At the DFT-PBEsol level, CuCr2S2Te2 (Cm) (-1.5% biaxial strain in the (100) plane) shows a net magnetization of 0.7 μ_B/atom. According to PET-MAD-S 1.6 (machine-learned potential), hexagonal Laves phase ZrOs<sub>2</sub> has a cell volume per atom of 17 Å³/atom. Measurements on it find a volume of 16.57 Å³/atom (diffraction). According to DFT-PBE, MgGe<sub>2</sub>TeO<sub>6</sub> (Fm-3m) has a cell volume per atom of 12 Å³/atom. At the r2SCAN+D3(BJ) level, 2H-NbSe2 (P63/mmc) (-1% biaxial strain in the (0001) plane) shows an out-of-plane strain normal to (0001) of 0.632 %. At the PBE0@PBE level, CdZn3O4 (Pm) shows a computed smallest valence-to-conduction band gap at the same k-point of 2.708 eV. In experiments on CdZn3O4 (alloy, P63mc), the band gap is 2.46 eV (film, near-band-edge luminescence). At the PET-OMat-S (machine-learned potential) level, a two-dimensional crystal of HfTaSn<sub>2</sub>S<sub>8</sub> (in-plane ε<sub>xx</sub> = ε<sub>yy</sub> = -1.5%) shows a strain-induced change in total energy of 4.580 meV per atom and an average in-plane stress (tensile positive) of -1.280 N/m. At the rev-vdW-DF2 level, AlB<sub>3</sub>N<sub>2</sub>As<sub>2</sub> (P3m1) shows a cell volume per atom of 12 Å³/atom. At the r2SCAN+D3(BJ) level, H<sub>2</sub>SO<sub>4</sub> (sulfuric acid) (P2<sub>1</sub>2<sub>1</sub>2<sub>1</sub>) shows a ρ of 2.346 g/cm³, a mean NN distance of 1.194 Å, a lattice constant a of 4.366 Å, a b lattice parameter of 7.798 Å, a cell parameter along the c axis of 8.157 Å and a mean S-site bond distance (CN = 4) of 1.482 Å. According to DFT-PBE, HfSeTe (P3m1) has a computed band-gap energy of 0.0 eV. At the DFT-HSE06 level, CoS<sub>2</sub> (cobalt disulfide) (Pa-3) (at 1.5 GPa) shows a net magnetization of 0.3 μ_B/atom. As measured, CoS2 (pyrite, Pa-3) at ambient pressure has a saturation moment per atom of 0.283 μB. According to PET-OMat-S (machine-learned potential), AgInSe<sub>2</sub> (silver indium selenide) (R-3m) (+2.4% uniaxial strain parallel to [1-100]) has a cell volume per atom of 23 Å³/atom. As measured, unstrained AgInSe2 (I-42d) has a volume of 27.27 Å³/atom (diffraction). At the DFT-r2SCAN level, ordered Sn<sub>0.25</sub>Ge<sub>0.25</sub>Si<sub>0.5</sub>O<sub>2</sub> (Imm2) shows a lattice constant a of 6.147 Å, a b lattice parameter of 6.307 Å, a cell parameter along the c axis of 5.740 Å, a ρ of 5.604 g/cm³ and a mean NN distance of 1.802 Å.